DFT results

DFT-LDA gives a (100) slab of potassium chloroaurate (KAuCl4) (I4/mcm, no. 140) (film thickness 3.5 Å) an ionization energy of 7.09 eV.
PBE+D3(BJ) predicts that a (001) slab of lithium aluminium oxide (LiAlO2) (P41212, no. 92) (film thickness 6.3 Å) has an ionization energy of 6.31 eV.
HSE06@PBE predicts that the (11-20) surface of CdMgSSe (P3m1) (4.2 Å film) has an ionization energy of 7.01 eV.
LDA+U predicts that the (111) surface of Cu2O (Pn-3m) (9.8 Å film) has an ionization energy of 5.42 eV. In experiments on the (111) surface of Cu2O (Pn-3m), the ionisation energy is 5.62 eV (cuprite, simple cubic, (111) face, 300 K, photoemission with 6 eV laser light).
PBE+D3(BJ) gives a 2D sheet of Sb4Ga2Se6Te3 (Cm, no. 8) (2L) (remark: doubtful) an ionization energy of 4.39 eV.
GGA-PBEsol predicts that the (100) surface of GeSiO4 (Cmmm) (6.1 Å film) has an ionization energy of 8.20 eV.
PBE+D3 predicts that chalcopyrite magnesium silicon arsenide (110) (I-42d, no. 122) (film thickness 12.6 Å) has an ionization energy of 5.23 eV.
r2SCAN+D3(BJ)-ATM gives a (10-11) slab of carbon (C) (R-3, no. 148) (H-capped slab of thickness 7.1 Å) an ionization energy of 4.22 eV.
HSE06@PBE predicts that the (010) surface of LiBO2 (P21/c) (6.6 Å film) has an ionization energy of 7.75 eV.
HSE06@PBE gives NaSi2N3 (110) (Cmc21, no. 36) (film thickness 4.8 Å) an ionization energy of 5.09 eV.
PBE+D4 predicts that a 2D sheet of BiSbSeTe2 (R3m, no. 160) (layer count 1) (remark: doubtful) has an ionization energy of 5.14 eV.
PBE+D3 predicts that a 2D sheet of Sb4SeS5 has an ionization energy of 5.71 eV.